Formula & Symmetry & System & Method & Remark & Result & experiment \\
\hline
TiTa & Cmmm, No. 65 & - & EAM (force field) & - & volume 17.9 Å³ per atom & - \\
ZrCo$_2$ & Fd-3m, No. 227 & - & PBEsol & - & lattice constant a 6.799 Å; density 8.839 g/cm³; mean distance to the nearest neighbour 2.542 Å & a = 6.929 Å (C15), density = 8.46 g/cm³ \\
rutile iridium oxide & - & -0.75% isotropic strain within the (001) plane & PBE & - & density of states within about 0.2 eV of the Fermi level 0.472 states/eV per atom & - \\
TaW$_7$ & P2/m, No. 10 & - & optB88-vdW & doubtful: it includes the strain energy of another functional's geometry & formation energy -0.04 eV per atom & - \\
rock-salt CsCl & Fm-3m & - & GW (G0W0 from PBE) & - & calculated band gap 7.61 eV & CsCl (Pm-3m): band gap = 8.3 eV \\
TiPtSe$_4$ & P2/m, No. 10 & keeping the HfPtSe$_4$ lattice & rev-vdW-DF2 & - & density of states within about 0.2 eV of the Fermi level 0.306 states/eV per atom & - \\
SrPbSiGeO$_6$ & Pmmm, No. 47 & - & PET-OMAD-S (machine-learned potential) & - & volume 10.5 Å³ per atom & - \\
Ti$_6$BSn$_2$ & P-62m, No. 189 & - & PBE & - & formation energy -0.42 eV per atom & - \\
KAg3O2 & P-3m1 & - & LAK & - & calculated band gap 1.44 eV & - \\
CoAuAl$_3$ & P3m1, No. 156 & -1% strain applied along the [0001] axis & MACE-MPA-0 (machine-learned potential) & - & volume 15.3 Å³ per atom & - \\
BiP & P63mc & - & PBE+D3(BJ) & doubtful: the gap is so narrow that the bands may be crossed or inverted & calculated smallest direct gap 0.786 eV & - \\
Ta$_2$S$_5$ & Pmmn, No. 59 & - & PBEsol & without LO-TO splitting & highest zone-center phonon 522 cm⁻¹ & - \\
HgSnSTe & P4/mmm & - & PET-OMat-S (machine-learned potential) & - & elastic constant C44 15.99 GPa; Poisson's ratio (Hill average) 0.316; longitudinal speed of sound in a polycrystal 3.110 km/s; transverse speed of sound in a polycrystal 1.612 km/s; elastic Debye temperature 177.6 K & - \\
Tl6AsSbO6 & Cm & - & PBE & - & lattice constant a 6.984 Å; lattice constant b 9.053 Å; lattice constant c 10.49 Å; density 7.748 g/cm³; mean distance to the nearest neighbour 2.188 Å; β of the conventional cell 101.1 ° & - \\
NaSb & P4/mmm, No. 123 & - & PBEsol & - & density 4.767 g/cm³; mean distance to the nearest neighbour 3.249 Å; lattice constant a 3.249 Å; lattice constant c 4.776 Å; mean distance from the Sb site to its 12 nearest neighbours 3.292 Å & NaSb (monoclinic, P21/c): density = 4.03 g/cm³ (calculated from crystal structure) \\
Pb$_{10}$S$_9$Se & C2/m, No. 12 & - & HSE06 & - & calculated smallest direct gap 0.899 eV & - \\
MgHg$_2$Zn$_2$S$_5$ & Imm2, No. 44 & - & PBEsol & - & calculated smallest direct gap 1.149 eV & - \\
orthorhombic germanium telluride & - & - & LDA & - & volume 25.5 Å³ per atom & GeTe (Fm-3m): volume = 26.81 Å³/atom (diffraction) \\
Cd3SSe2 & P-3m1 & - & SCAN & doubtful: so small a gap may close between the k-points & calculated band gap 0.02 eV & - \\
K2PtCl6-type Rb$_2$MoCl$_6$ & - & - & PBE & - & magnetic moment 0.22 μB per atom & - \\
MgZn$_3$O$_4$ & Cc, No. 9 & -2% isotropic strain within the (001) plane & PBEsol & - & hole mass (harmonic mean over directions) 0.669 m_e; energy relative to the unstrained cell 5.333 meV/atom; mean in-plane stress, positive in tension -3.418 GPa & - \\
MoReS$_3$Se & P3m1, No. 156 & -1.5% isotropic strain within the (0001) plane & PBE & - & density of states within about 0.2 eV of the Fermi level 0.333 states/eV per atom & - \\
Na$_2$InGa & F-43m, No. 216 & - & SevenNet-l3i5 (machine-learned potential) & - & shear modulus (Hill average) 4.94 GPa; Young's modulus (Hill average) 13.75 GPa; elastic constant C11 24.89 GPa; elastic constant C12 19.60 GPa; elastic constant C44 7.49 GPa; Poisson's ratio (Hill average) 0.393 & - \\
Na2O & Pn-3m & - & PBEsol & - & electron effective mass 0.23 electron masses & - \\
MoSi2-type Au$_2$Al & - & - & WC & - & calculated band gap 0.00 eV & Au2Al (phase not stated): band gap = 0 eV (metallic, no gap) \\
InOCl & - & sheet & r2SCAN & - & ionization energy 8.08 eV & - \\
CuInW$_2$O$_8$ & P2, No. 3 & - & PBE & - & calculated smallest direct gap 0.562 eV & - \\
Sn$_2$GeSi$_5$ & Cm, No. 8 & - & r2SCAN & - & formation energy 0.13 eV per atom & - \\
CoNiO2 & R-3m & - & PBE & - & magnetic moment 0.25 μB per atom & - \\
fcc tantalum & - & - & PW91 & - & volume 18.9 Å³ per atom & Ta (P-421m): volume = 18.34 Å³/atom (diffraction) \\
orthorhombic chromium vanadate & - & -0.5% strain applied along the [001] axis & PBE & - & lattice constant a 5.591 Å; lattice constant b 8.362 Å; lattice constant c 6.073 Å; density 3.905 g/cm³; mean distance to the nearest neighbour 1.764 Å; shortest distance from O to its first shell of neighbours 1.669 Å & CrVO4 (Cmcm): a = 5.589, b = 8.252, c = 5.993 Å (on the paper's own axes) \\
Mo$_6$BC$_3$ & Amm2, No. 38 & - & LDA & - & formation energy 0.06 eV per atom & - \\